Fe3Al2Ge in P63/mmc, (10-13) surface; r2SCAN; surface energy σ 1.7 J/m²
alpha-lithium aluminium oxide; the RPA on formation and cohesion (on r2SCAN's orbitals); RPA cohesive energy 5.44 eV atom⁻¹; random-phase-approximation (RPA) formation energy -3.05 eV atom⁻¹ [expt.: LiAlO2 (P41212): formation enthalpy = -1190 kJ/mol (298 K, Kubaschewski's thermochemical tables)]
rhombohedral Sc₆OsO₁₂ in R3̄; r2SCAN; largest atom-resolved magnetic moment 0.87 μ_B; spontaneous magnetization 0.00 T
tetragonal Cu₄TiS₄ in I4̄2m; the RPA on formation and cohesion (on r2SCAN's orbitals) (remark: from hcp Ti); random-phase-approximation (RPA) formation energy -0.70 eV atom⁻¹
orthorhombic cupric telluride; r2SCAN+rVV10; enthalpy of formation -0.1 eV atom⁻¹ [expt.: formation enthalpy = -23.19 kJ/mol (powder, 298 K, high-speed emf)]
(310)-oriented tetragonal La₅Ag₃ surface in I4/mcm; r2SCAN; work function 3.0 eV
(011̄)-oriented triclinic Ti₂Ta₃W surface in P1̄; r2SCAN; work function 4.7 eV
cubic PdSi₂ in Fm3̄m; the RPA on the bulk modulus (on r2SCAN's orbitals); bulk modulus K calculated within the RPA 137 GPa
Ni5(SeO3)4Br2 in P-1; r2SCAN+U; enthalpy of formation -1.0 eV atom⁻¹
orthorhombic AgVI₃ in Pnma; r2SCAN; density 5.22 g/cm^3; energy relative to competing phases 73 meV/atom; cohesive energy E_c 2.84 eV atom⁻¹
(110)-oriented cubic Pt₇Cu surface in Fm3̄m; r2SCAN; surface energy σ 2.0 J/m²
tetragonal CaMnBi₂ in P4/nmm; r2SCAN; atomic volume 28 A^3/atom [expt.: volume = 28.05 Å³/atom (diffraction)]
monoclinic VO(OH)₂ (oxovanadium(IV) hydroxide) in C2/c; the RPA on the spins' coupling (on r2SCAN+U's orbitals) (remark: too small to rank the orders); RPA ferromagnetic stabilization energy -2 meV per magnetic atom
rhombohedral ordered MgSe₀.₅S₀.₅ in R3m; HSE06; computed direct band gap 3.73 eV; computed E_gap with SO coupling 3.60 eV
La4TaN5 in I4; r2SCAN; shear strain at peak stress 24 %; (001)[100] ideal shear strength 11.25 GPa
wurtzite aluminium nitride in P6₃mc; diffusion Monte Carlo on cohesion (with LDA's fixed nodes); atomisation energy per atom calculated with diffusion QMC 5.80 eV atom⁻¹ [expt.: cohesive energy = 5.81 eV per atom (wurtzite)]
orthorhombic MnV₂O₅ in Cmcm; r2SCAN+U; bulk elastic modulus 166 GPa
ZnAl2GeN4 in Pmn21; an optimally tuned hybrid with spin-orbit coupling; computed band gap E_g 5.0 eV
(103)-oriented tetragonal Ca₅Si₃ surface in I4/mcm; r2SCAN; surface energy σ 0.9 J/m²
La3Si5 in P-62c; r2SCAN; density 4.91 g/cm^3; energy relative to competing phases -4 meV/atom; cohesive energy E_c 5.15 eV atom⁻¹; DOS at E_F 0.35 per eV per atom
monoclinic ZnBe₂Te₃ in Cc; HSE06; computed band gap E_g 2.8 eV
monoclinic Na₂GeS₃ in P2₁/c; AMSET (on r2SCAN's bands); μ_n in the cell 7.2 cm2/V·s; hole mobility (μ_h) of the cell's absorber 7.4 cm2/V·s
(110)-oriented orthorhombic Hf₃Zn₅ surface in Cmcm; r2SCAN; work function 4.4 eV
LiCaFeN2 in C2/m; r2SCAN; atomic volume 14 A^3/atom